{"compound": "SiO2", "space_group": "P6222", "system": "-3% biaxial strain in the (0001) plane", "method": "MACE-MPA-0+D3(BJ) (machine-learned potential)", "mean atomic volume [A^3/atom]": 13.4, "measured": "unstrained SiO2 (P6222): volume = 13.23 Å³/atom (diffraction)"}
{"compound": "beta-Mo2N", "method": "MACE-MPA-0 (machine-learned potential)", "mean atomic volume [A^3/atom]": 12.3, "measured": "volume = 11.76 Å³/atom (diffraction)"}
{"compound": "trigonal ordered In0.5Al0.25Ga0.25S0.25Se0.75", "space_group": "P3m1", "system": "-0.8% uniaxial strain along [1-100]", "method": "PBE+D3(BJ)", "mean atomic volume [A^3/atom]": 25.9}
{"compound": "CsRbPb2I6", "space_group": "P4/mmm", "system": "at 1.5 GPa", "method": "PET-MAD-S 1.6 (machine-learned potential)", "mean atomic volume [A^3/atom]": 47.0}